First-principles data

Experiment gives TaAl3 (I4/mmm) a volume of 15.75 Å³/atom (293 K, diffraction). We ran PBE on D022 TaAl3 and found that its mean atomic volume is 16 Å³ per atom.

Experimentally, NaIn (Fd-3m) has a volume of 24.63 Å³/atom (diffraction). When NaTl-type NaIn is calculated with PBEsol, the mean atomic volume is 24 Å³ per atom.

As measured, Ta (Im-3m) has a volume of 18.06 Å³/atom (diffraction). We ran LDA on Ta [Im-3m] and found that its mean atomic volume is 17 Å³ per atom.

In the lab, unstrained NbC (Fm-3m) shows a volume of 11.16 Å³/atom (diffraction). When rock-salt NbC [Fm-3m] (+1.6% biaxial strain in the (111) plane) is calculated with AM05, the mean atomic volume is 11 Å³ per atom.

When Mg8SnSi3 [Pm-3m] is calculated with PET-OMAD-S (machine-learned potential), the mean atomic volume is 22 Å³ per atom.

Measurements on unstrained SrF2 (Fm-3m) find a volume of 16.26 Å³/atom (diffraction). We ran r²SCAN on strontiofluorite (SrF2) (under biaxial strain of -2.4% in the (001) plane) and found that its mean atomic volume is 16 Å³ per atom.

We ran PBEsol on HfZn3 [#225] and found that its mean atomic volume is 15 Å³ per atom.

We ran PBEsol on SrMoSe4 [#88] and found that its mean atomic volume is 29 Å³ per atom.

We ran PBEsol on CsCl-type CoAl (uniaxial strain ∥ [110]: +1.5%) and found that its mean atomic volume is 11 Å³ per atom.

We ran PBEsol on InAlPAs [#25] and found that its mean atomic volume is 24 Å³ per atom.

Experiment gives unstrained PtS (P42/mmc) a volume of 18.36 Å³/atom (diffraction). We ran PET-OMat-S (machine-learned potential) on tetragonal PtS (uniaxial strain ∥ [001]: -2.25%) and found that its mean atomic volume is 19 Å³ per atom.

Experiment gives GaAs (F-43m) at ambient pressure a volume of 22.59 Å³/atom (diffraction). When zinc-blende GaAs (under an applied pressure of 4 GPa) is calculated with GFN1-xTB (tight binding), the mean atomic volume is 23 Å³ per atom.